Computed values

formula & symmetry & case & theory & remark & result & lab value \\
\hline
In8P3As2Sb3 & Pm & +3% biaxial strain in the (100) plane, other dimensions held & DFT (PBEsol) & - & mean in-plane stress, positive in tension 3.256 GPa & - \\
CoAgAl & P3m1, no. 156 & - & PET-OMat-S (machine-learned potential) & - & lowest optical phonon at the zone centre (negative if imaginary) 79.29 cm⁻¹ & - \\
AgGeN & P6$_{3}$mc, no. 186 & - & SCAN & doubtful: it includes the strain energy of another functional's geometry & formation energy 0.27 eV per atom & - \\
MoSTe & Cm, no. 8 & - & PBE+D3(BJ) & - & volume 21.1 Å³ per atom & - \\
GaP & R$\bar{3}$m, no. 166 & -1.5% biaxial strain in the (0001) plane & DFT (PBE) & - & energy relative to the unstrained cell 5.137 meV/atom; mean in-plane stress, positive in tension -2.689 GPa & - \\
MnFeCoNi & P2/m & - & DFT (PBE) & - & volume 11.1 Å³ per atom & - \\
face-centered cubic Pt & - & - & DFT (LDA) & - & elastic constant C44 80.65 GPa; Poisson's ratio (Hill average) 0.396; longitudinal speed of sound in a polycrystal 4.293 km/s; transverse speed of sound in a polycrystal 1.779 km/s; elastic Debye temperature 244.6 K & C44 76.5 GPa (single crystal, 300 K), Poisson's ratio 0.39, longitudinal speed of sound 4.08 km/s (ultrasonic), transverse speed of sound 1730 m/s (293 K), Debye temperature 225 K (average value) \\
W4SeS7 & R3m & +1% biaxial strain in the (0001) plane, other dimensions held & PBE+D3(BJ) & without LO-TO splitting & highest zone-center phonon 422 cm⁻¹ & - \\
ZrSnS$_{4}$ & Cmmm, no. 65 & - & DFT (PBEsol) & - & volume 22.7 Å³ per atom & - \\
diaboleite (H$_{4}$Pb$_{2}$CuO$_{4}$Cl$_{2}$) & - & -1% biaxial strain in the (001) plane & CHGNet 0.3.0 (machine-learned potential) & - & volume 15.1 Å³ per atom & unstrained H4Pb2CuO4Cl2 (P4mm): volume 14.63 Å³/atom (diffraction) \\
LaYAl$_{4}$ & F$\bar{4}$3m, no. 216 & - & DFT (PBE) & - & lattice constant a 8.020 Å; density 4.323 g/cm³; mean distance to the nearest neighbour 2.998 Å & - \\
YCd2 & P6/mmm & - & PET-MAD-S 1.6 (machine-learned potential) & - & volume 24.2 Å³ per atom & YCd2 (P-3m1): volume 24.09 Å³/atom (diffraction) \\